According to r²SCAN, TiTaC2 in P4/mmm, No. 123 has an energy of formation of -0.96 eV/atom. At the WC level, AgCuGe2 in P-3m1 shows an energy of formation of 0.10 eV/atom. According to PBEsol, BeZnSeTe in R3m, No. 160 has an elastic constant C33 of 126.2 GPa, an elastic constant C44 of 29.78 GPa, a Poisson's ratio (Hill average) of 0.269, a longitudinal speed of sound in a polycrystal of 4.535 km/s, a transverse speed of sound in a polycrystal of 2.549 km/s and an elastic Debye temperature of 300.4 K. According to rSCAN, KO3Br in R3m, No. 160 (at 4.5 GPa) has a calculated band gap of 3.54 eV. At the GW (G₀W₀@PBE) level, SiC in P3m1 shows a calculated band gap of 1.29 eV. In the lab, SiC (6H, P63mc) shows a band gap of 3.05 eV (298 K). At the PBEsol level, TaWN in P3m1, No. 156 shows a bulk modulus of 317 GPa. At the optB86b-vdW level, RuRh in P4/mmm (remark: doubtful) shows an energy of mixing from Rh and Ru in the Fm-3m structure of -4.789 meV/atom. According to PBEsol, KLiS in F-43m, No. 216 has a density of 1.695 g/cm³, a mean distance to the nearest neighbour of 2.918 Å, a mean distance from Li to its 4 nearest neighbours of 2.918 Å and a mean distance from K to its 4 nearest neighbours of 2.918 Å. According to PBEsol, delafossite YCuO2 in R-3m, No. 166 (remark: without LO-TO splitting) has a top optical phonon of 675 cm-1. At the PBEsol+SOC level, indium metal in I4/mmm, No. 139 ((001) plane strained biaxially by +1.5%) shows a density of states within about 0.2 eV of the Fermi level of 0.447 states/eV per atom and a mean Fermi velocity of 14.83 10⁵ m/s. According to LDA (VWN), MoSi2-type Ti2Pd in I4/mmm (+1.5% biaxial strain in the (001) plane) has a density of states within about 0.2 eV of the Fermi level of 0.631 states/eV per atom and a mean Fermi velocity of 4.156 10⁵ m/s. According to LDA, NaInS2 in R-3m, No. 166 has a calculated band gap of 1.70 eV. In experiments on it, the band gap is 2.3 eV. According to GW (G₀W₀@PBE), rocksalt barium monoselenide in Fm-3m, No. 225 (at 2 GPa) has a calculated band gap of 2.99 eV. In experiments on BaSe (NaCl type, Fm-3m) at ambient pressure, the band gap is 3.42 eV (single crystal, 2 K, indirect, X conduction band to Gamma valence band). According to PET-OMAD-S (machine-learned potential), Hf2TiC2N in P-3m1 has a shear modulus (Hill average) of 177.4 GPa, a Young's modulus (Hill average) of 427.5 GPa, an elastic constant C11 of 466.2 GPa, an elastic constant C12 of 123.4 GPa, an elastic constant C13 of 133.8 GPa and an elastic constant C33 of 457.1 GPa. At the PBEsol level, BaCd2Sb2 in P-3m1 shows an elastic constant C44 of 8.83 GPa, a Poisson's ratio (Hill average) of 0.330, a longitudinal speed of sound in a polycrystal of 3.129 km/s, a transverse speed of sound in a polycrystal of 1.576 km/s and an elastic Debye temperature of 166.7 K. According to PET-OMAD-S+D3(BJ) (machine-learned potential), InAlO3 in R3m, No. 160 has an elastic constant C44 of 107.0 GPa, a Poisson's ratio (Hill average) of 0.307, a longitudinal speed of sound in a polycrystal of 7.344 km/s, a transverse speed of sound in a polycrystal of 3.873 km/s and an elastic Debye temperature of 583.8 K. At the PBE level, B1 yttrium monoarsenide shows a volume of 24.7 Å³/atom. Experiment gives it a volume of 24.21 Å³/atom (diffraction). According to PBEsol, zinc-blende BeS in F-43m has a hole mass (harmonic mean over directions) of 0.452 m_e, a shear modulus (Hill average) of 65.97 GPa, a Young's modulus (Hill average) of 161.2 GPa, an elastic constant C11 of 159.5 GPa and an elastic constant C12 of 65.16 GPa. According to AM05, Föppl-structure dilithium peroxide (+3% equibiaxial strain in (11-20), other strain components zero) has a calculated smallest direct gap of 2.004 eV. Experimentally, unstrained LiO (P63/mmc) has an optical gap of 3.0 eV (powder, 295 K, UV/Vis diffuse reflectance). At the PBEsol level, tantalum monophosphide in P63/mmc, No. 194 shows a density of states within about 0.2 eV of the Fermi level of 0.451 states/eV per atom. At the WC level, YCu2In in Fm-3m, No. 225 (lattice fixed to that of YAg2In) shows a density of states within about 0.2 eV of the Fermi level of 0.413 states/eV per atom and a mean Fermi velocity of 6.610 10⁵ m/s. According to LDA, rocksalt zinc monoxide has an energy relative to the wurtzite structure of 113.0 meV/atom. According to PBE, rock-salt HfN in Fm-3m (-0.8% uniaxial strain along [110]) has a density of states within about 0.2 eV of the Fermi level of 0.308 states/eV per atom, a mean Fermi velocity of 10.72 10⁵ m/s, a Drude plasma energy (mean over directions) of 9.127 eV, a resistivity times mean free path, ρλ (mean over directions) of 6.681 10⁻¹⁶ Ω m², an energy relative to the unstrained cell of 0.905 meV/atom and a uniaxial stress, positive in tension of -2.945 GPa. In experiments on HfN (Fm-3m), the plasma energy is 8.09 eV (film, 295 K, Drude-Lorentz fit to published optical spectra). According to PBEsol, NaN3 in R-3m (+1% uniaxial strain along [11-20]) has a volume of 14.6 Å³/atom. According to PBE, antifluorite Rb2S in Fm-3m has a bulk modulus of 16 GPa. At the PET-OMat-S (machine-learned potential) level, β-titanium shows a volume of 17.2 Å³/atom. As measured, it has a volume of 17.68 Å³/atom (298 K, diffraction). According to PBEsol, L21 ZrNi2In has an elastic constant C44 of 77.73 GPa, a Poisson's ratio (Hill average) of 0.329, a longitudinal speed of sound in a polycrystal of 5.175 km/s, a transverse speed of sound in a polycrystal of 2.612 km/s and an elastic Debye temperature of 352.6 K. According to HSE06@PBE, rocksalt barium monosulfide has a calculated band gap of 3.03 eV. Experimentally, it has a band gap of 3.8 eV (rock salt). At the SevenNet-l3i5 (machine-learned potential) level, TiNbCo6 in P-6m2, No. 187 shows a volume of 11.9 Å³/atom. At the PBEsol level, Hf2VB6 in R-3m, No. 166 shows a density of 9.556 g/cm³, a mean distance to the nearest neighbour of 1.980 Å, a lattice constant a of 5.327 Å, a lattice constant c of 10.03 Å, a mean distance from Hf to its 12 nearest neighbours of 2.441 Å and a mean distance from V to its 12 nearest neighbours of 2.434 Å. According to r²SCAN, Lu in P63/mmc (-2% uniaxial strain along [0001]) has a resistivity from phonons at 300 K (in the basal plane) of 64.45 μΩ cm, a resistivity from phonons at 300 K (along c) of 27.99 μΩ cm, an electron-phonon coupling constant λ of 0.621 and an electrons' mean free path at 300 K of 2.509 nm. In experiments on unstrained Lu (P63/mmc), the resistivity is 76.6 μΩ cm (in the basal plane, 295 K, handbook value), the resistivity is 34.7 μΩ cm (along c, 295 K, handbook value) and the electron–phonon coupling constant is 0.31. At the PET-OMAD-S (machine-learned potential) level, SrAl2Si2 in P-3m1, No. 164 (remark: without LO-TO splitting) shows a top optical phonon of 362 cm-1.